Compound; Symmetry; Case; Method; Remark; Highest phonon wavenumber at q = 0 (without LO–TO splitting) [cm⁻¹]; experimental value
CaFCl; F-43m, #216; -; DFT (PBE); without LO-TO splitting; 248; -
antifluorite Mg2Pb; -; +0.75% biaxial strain in the (001) plane; PET-OMat-S (machine-learned potential); without LO-TO splitting; 196; -
Ga2TeSe; -; two-dimensional (2D) nanosheet, +4.5% uniaxial strain along a shortest lattice vector; DFT (PBE); without LO-TO splitting; 277; -
cadmoselite (CdSe); -; +0.75% biaxial strain in the (0001) plane; SevenNet-0+D3(BJ) (machine-learned potential); without LO-TO splitting; 179; -
NaSbO2; P4mm, #99; -1% biaxial strain in the (110) plane; DFT (PBEsol); without LO-TO splitting; 444; -
delta-WN; P-6m2; -1.5% uniaxial strain along [11-20]; DFT (PBE); without LO-TO splitting; 462; -
CuPt-ordered InGaP2; R3m; -; DFT (PBEsol); without LO-TO splitting; 352; InGaP2 (alloy, F-43m): highest zone-centre phonon = 372 cm⁻¹ (infrared transmission)
KTaO3; Pm-3m; -3.6% biaxial strain in the (001) plane; DFT-LDA; without LO-TO splitting; 732; unstrained KTaO3 (cubic perovskite, Pm-3m): highest zone-centre phonon = 838 cm⁻¹ (295 K, infrared reflectance)
GaAl7P8; Pm; -; PET-MAD-S 1.6 (machine-learned potential); without LO-TO splitting; 435; -
KNbO3; Pm-3m; +3% biaxial strain in the (001) plane, other dimensions held; DFT (PBE); without LO-TO splitting; 445; unstrained KNbO3 (cubic, Pm-3m): highest zone-centre phonon = 826 cm⁻¹ (710 K, LO3 mode, IR reflectance)
AuIn2Sn2; I4mm, #107; -; PET-OMAD-S (machine-learned potential); without LO-TO splitting; 116; -
Si3H; -; sheet, +2% biaxial strain in its plane; PET-MAD-S 1.6 (machine-learned potential); without LO-TO splitting; 2160; -